| crystal | symmetry | case | functional | remark | result | measured |
|---|---|---|---|---|---|---|
| TaSnSe4 | P-3m1 | - | PBE+D3(BJ) | - | bulk modulus 41 GPa | - |
| PbSnCl4 | C2/m | - | WC | doubtful: it includes the strain energy of another functional's geometry | formation energy -1.06 eV/atom | - |
| rock-salt RbCl | Fm-3m, #225 | (001)-plane biaxial strain: -1.5% | r2SCAN | - | calculated band gap 5.73 eV | unstrained RbCl (Fm-3m): band gap = 8.5 eV |
| Cs2CuInBr6 | I4/mmm, #139 | (110)-plane biaxial strain: +1.5% | PBE | - | hole mass (harmonic mean over directions) 0.981 m_e; energy relative to the unstrained cell 1.147 meV/atom; mean in-plane stress, positive in tension 0.387 GPa | - |
| Fe5B2Si | I4/mcm, #140 | (001)-plane biaxial strain: -1.6% | PBE | - | volume 9.6 Å³/atom | - |
| Y2GeSiO7 | Cm, #8 | - | SevenNet-0+D3(BJ) (machine-learned potential) | - | formation energy -3.01 eV/atom | - |
| Pb2NiN2 | I4/mmm, #139 | pressure: 8 GPa | r2SCAN | - | density of states within about 0.2 eV of the Fermi level 0.813 states/eV per atom | - |
| Ge3N4 | I-43d, #220 | - | rev-vdW-DF2 | - | calculated band gap 1.80 eV | - |